antifluorite Li2S ([110]–[001] shear strain: +4.5%) was studied in PET-OMAD-S (machine-learned potential) (remark: without LO-TO splitting), where its ω_max(Γ) equals 388 cm⁻¹. Experiment gives unstrained Li2S (Fm-3m) a highest zone-centre phonon of 373 cm⁻¹ (powder, Raman spectroscopy).
gamma-AlTi [P4/mmm] (at 2 GPa) was studied in PBEsol, where its volumetric change equals -1.591 %.
Within vdW-DF-cx, B1 NbC is found to have a mean atomic volume of 11.1 Å^3/atom. In experiments on NbC (Fm-3m), the volume is 11.16 Å³/atom (diffraction).
cubic SrF2 (ε_biax = +1.5% in the (110) plane) was studied in PBEsol, where its theoretical density equals 4.276 g/cm^3, its mean nearest-neighbour distance equals 2.497 Å, its minimum distance from Sr to its nearest neighbors equals 2.497 Å, its longest Sr–X distance (X = first-shell neighbor) equals 2.527 Å and its strain component in the direction normal to (110) equals -1.269 %. In experiments on unstrained SrF2 (CaF2 type, Fm-3m), the density is 4.28 g/cm³ (powder, 301 K, X-ray diffraction).
L12 Ag3Mg (ε_biax = -2.4% in the (001) plane) was studied in PBEsol, where its mean nearest-neighbour distance equals 2.815 Å and its minimum distance from Ag to its nearest neighbors equals 2.815 Å.
Within PBE, B1 ZrN (at 4 GPa) is found to have a mean atomic volume of 12.1 Å^3/atom. Experimentally, ZrN (Fm-3m) at ambient pressure has a volume of 11.99 Å³/atom (diffraction).
Within PBEsol, Ru3Pt [Pmmm] is found to have a theoretical density of 15.05 g/cm^3, a mean nearest-neighbour distance of 2.625 Å, a lattice parameter a of 2.680 Å, a b-axis lattice constant of 3.808 Å, a c-axis lattice parameter of 5.385 Å and a ⟨d⟩ from the Ru site to its 12 NNs of 2.682 Å.
Within WC, 3C-SiC [F-43m] (+2% uniaxial strain along [110]) is found to have a hole conductivity effective mass (directional harmonic mean) of 0.492 m₀. Experimentally, unstrained SiC (3C, F-43m) has a hole mass of 0.45 m_e.
ZnMgSe2 [P3m1] (ε_biax = +1% in the (0001) plane) was studied in PBEsol, where its mean atomic volume equals 24.5 Å^3/atom.
CuAu-ordered AlGaN2 (ε_biax = +2.4% in the (001) plane) was studied in HSE06, where its theoretical minimum direct band gap equals 4.059 eV.
Within GLLB-SC, rutile SnO2 [P42/mnm] (at 6 GPa) is found to have a hole conductivity effective mass (directional harmonic mean) of 1.536 m₀.
Within CHGNet 0.3.0 (machine-learned potential), AlB2-type MgB2 (-1.6% uniaxial deformation along [0001]) is found to have a mean atomic volume of 9.5 Å^3/atom. When unstrained MgB2 (P6/mmm) is measured, the volume is 9.68 Å³/atom (diffraction).
Within SCAN, Pb2SnS2Se [I4/mmm] (+1.5% biaxial strain in the (001) plane) is found to have a mean atomic volume of 27.2 Å^3/atom.
Within GW (G0W0 from PBE), zinc-blende ZnS (-1% uniaxial deformation along [111]) is found to have a theoretical minimum direct band gap of 3.341 eV. In the lab, unstrained ZnS (zincblende, F-43m) shows a band gap of 3.54 eV (300 K, direct).
Sr2NI [R-3m] was studied in HSE06@PBE, where its theoretical bandgap equals 2.98 eV.
Al5Ag [P2/m] was studied in r2SCAN, where its lowest Γ-point phonon frequency excluding acoustic modes (imaginary reported as negative) equals 81.70 cm⁻¹.